DFT results

At the SevenNet-0 (machine-learned potential) level, hexagonal YGa₃ (P6₃/mmc, No. 194) shows a ΔE_f of -0.55 eV atom⁻¹.
According to PET-MAD-S 1.6 (machine-learned potential), In3AlSbAs3 (P3m1) has a ΔE_f of -0.33 eV atom⁻¹.
At the GGA-PBE level, rhombohedral HgSnSe₂ (R-3m, No. 166) shows a ΔE_f of -0.25 eV atom⁻¹.
At the rev-vdW-DF2 level, orthorhombic Pb₂SbTaO₆ (Pmm2, No. 25) shows a ΔE_f of -1.84 eV atom⁻¹.
According to r²SCAN, tetragonal Pt₂GeSi₂ (I4/mmm, No. 139) (remark: doubtful: it includes the strain energy of another functional's geometry) has a ΔE_f of -0.23 eV atom⁻¹.
At the BLYP level, hexagonal MnHI (P6₃/mmc, No. 194) (remark: doubtful: it includes the strain energy of another functional's geometry) shows a ΔE_f of -0.05 eV atom⁻¹.
At the GGA-PBE level, tetragonal Sr₂ZrNbO₆ (I4/m, No. 87) (remark: doubtful: it includes the strain energy of another functional's geometry) shows a ΔE_f of -3.06 eV atom⁻¹.
At the rev-vdW-DF2 level, δ′-Ti2N (I41/amd) (remark: doubtful: it includes the strain energy of another functional's geometry) shows a ΔE_f of -1.46 eV atom⁻¹. Measurements on Ti2N (P42/mnm) find a formation enthalpy of -397.4 kJ/mol (handbook value quoted as experimental).
According to GGA-PBEsol, monoclinic HfZr₂N₃ (Cm, No. 8) has a ΔE_f of -1.88 eV atom⁻¹.
At the LDA level, Al2B2N3As (R3m) (remark: doubtful: it includes the strain energy of another functional's geometry) shows a ΔE_f of -1.00 eV atom⁻¹.
At the PBE+U level, rhombohedral Ca₃ScCoO₆ (R-3c, No. 167) shows a ΔE_f of -3.05 eV atom⁻¹.
At the PBE+U level, Ho3Gd2Mn15 (R-3m) shows a ΔE_f of 0.34 eV atom⁻¹.